Computed values

When InGa2P2As (space group P3m1) is calculated with PBEsol, the lattice parameter along the a axis is 4.002 Å and the lattice constant c is 9.809 Å.

We ran PBE on Cd_Li in K2LiAlH6 (space group R-3m, #166) (1 in every 4 substituted) and found that its lattice parameter along the a axis is 5.675 Å, its lattice constant c is 28.15 Å, its average nearest-neighbor distance at the 6-coordinate dopant site is 2.233 Å and its relative change in mean atomic volume is 5.184 %.

When Cd2ZnSTe2 (space group Imm2, #44) is calculated with LDA, the lattice parameter along the a axis is 4.251 Å, the b is 4.315 Å, the lattice constant c is 18.16 Å, the density is 5.758 g cm⁻³, the mean nearest-neighbor separation is 2.570 Å and the minimum interatomic distance is 2.399 Å.

We ran PBE+D3(BJ) on Bi substituting for Se (site 5 of 6) in W3MoS2Se6 (space group Pm) (1 in 12) and found that its lattice parameter along the a axis is 5.621 Å, its b is 3.249 Å, its lattice constant c is 12.90 Å, its average nearest-neighbor distance at the 3-coordinate dopant site is 2.878 Å and its relative change in mean atomic volume is 1.996 %.

When Fe2CoNi (space group P4/mmm, #123) is calculated with LDA, the lattice parameter along the a axis is 2.855 Å, the lattice constant c is 5.194 Å, the density is 8.998 g cm⁻³, the mean nearest-neighbor separation is 2.399 Å and the minimum interatomic distance is 2.398 Å.

When La_Th in ThB6 (space group Pm-3m, #221) (1 in every 4 substituted) is calculated with r2SCAN, the lattice parameter along the a axis is 4.118 Å, the average nearest-neighbor distance at the 24-coordinate dopant site is 3.029 Å and the relative change in mean atomic volume is 0.712 %.

When Nb3RuN4 (space group P3m1, #156) ((0001) biaxial strain, ε∥ = -0.75%) is calculated with PBEsol, the lattice parameter along the a axis is 3.082 Å and the lattice constant c is 10.13 Å.

When As substituting for Si (next to 1 Pd, 5 Pt and 2 Si) in Pt3PdGeSi3 (space group Pm) (1 in 12) is calculated with PBEsol, the lattice parameter along the a axis is 5.634 Å, the b is 3.612 Å, the lattice constant c is 6.003 Å, the average nearest-neighbor distance at the 8-coordinate dopant site is 2.697 Å and the relative change in mean atomic volume is 0.970 %.

When Bi2OS2 (space group P4/nmm, #129) is calculated with PBE+D3(BJ), the lattice parameter along the a axis is 3.948 Å, the lattice constant c is 13.84 Å, the density is 7.668 g cm⁻³, the mean nearest-neighbor separation is 2.507 Å and the mean spacing of neighbouring layers is 13.84 Å. Experimentally, Bi2OS2 (P4/nmm) has a = 3.961, c = 13.802 Å (tetragonal layered, CeOBiS2 type, 300 K, synchrotron powder XRD).

We ran r2SCAN on coesite (SiO2) (space group C2/c) and found that its lattice parameter along the a axis is 7.150 Å, its b is 12.40 Å, its lattice constant c is 7.137 Å and its β (conventional cell) is 119.5 deg. Experimentally, it has a = 7.146, b = 12.392, c = 7.178 Å (single crystal, single-crystal X-ray diffraction, on the paper's own axes).

When rutile-type MgH2 is calculated with r2SCAN, the lattice parameter along the a axis is 4.472 Å and the lattice constant c is 2.989 Å. When MgH2 (P42/mnm) is measured, a = 4.517, c = 3.02 Å (tetragonal).

We ran PBEsol on Ga5AlP6 (space group P1) and found that its lattice parameter along the a axis is 3.851 Å, its b is 6.665 Å, its lattice constant c is 10.18 Å, its density is 3.857 g cm⁻³, its mean nearest-neighbor separation is 2.355 Å and its average bond length from Al to its 4 closest atoms is 2.361 Å.